DFT results

Mn-Co-Ni-Al compound MnCoNi2Al4 (No. 123) / rVV10 / mean atomic volume: 12 Å³ per atom
Pd-Sn compound Pd3Sn (No. 166) / r2SCAN meta-GGA / mean atomic volume: 16 Å³ per atom; vs experiment: Pd3Sn (Pm-3m): volume = 15.71 Å³/atom (diffraction)
Hf2ZrTiIr8Zn4 (No. 44) / GGA-PBEsol / mean atomic volume: 15 Å³ per atom
Mg2MnCdS2Te2 (No. 8) / r2SCAN meta-GGA / mean atomic volume: 28 Å³ per atom
Nb-W compound NbW3 (No. 71) / HSE06 hybrid DFT / mean atomic volume: 16 Å³ per atom
Ba-Ca-Sc-Ga compound BaCaSc8Ga10 (No. 139) / PET-OMAD-S (machine-learned potential) / mean atomic volume: 20 Å³ per atom
Ag2HgSnS3Te (Cm) / HSE06 hybrid DFT / mean atomic volume: 27 Å³ per atom
Sc-Pt-Pd-Zn compound Sc4PtPd2Zn (No. 12) / SevenNet-l3i5 (machine-learned potential) / mean atomic volume: 18 Å³ per atom
Ti3RhPt2 (P4/mmm) / r2SCAN+SOC / mean atomic volume: 15 Å³ per atom
BaSrLaTaO6 (No. 8) / MACE-MPA-0+D3(BJ) (machine-learned potential) / mean atomic volume: 16 Å³ per atom
Ir-Rh compound Ir3Rh (No. 139) / r2SCAN+rVV10 / mean atomic volume: 14 Å³ per atom
scrutinyite (PbO2) / GGA-PBEsol / mean atomic volume: 14 Å³ per atom; vs experiment: volume = 13.49 Å³/atom (diffraction)